DFT results

When monoclinic TlLa₂IO₈ in C2/m, #12 is calculated with HSE06, the calculated E_g^dir is 3.12 eV.
When trigonal Tl₆O₂Se in P31m, #157 is calculated with HSE06, the calculated energy band gap is 0.90 eV.
When rhombohedral lanthanum oxyiodide in R3̄m, #166 is calculated with r2SCAN+D4, the calculated E_g^dir is 2.92 eV. Measurements on LaOI (P4/nmm) find a band gap of 4.82 eV (powder, diffuse reflectance).
When tetragonal RbNbWO₆ in P4₁, #76 is calculated with r2SCAN, Reuss's bound at 300 K, the r2SCAN-calculated K_Reuss at room temperature is 87.5 GPa.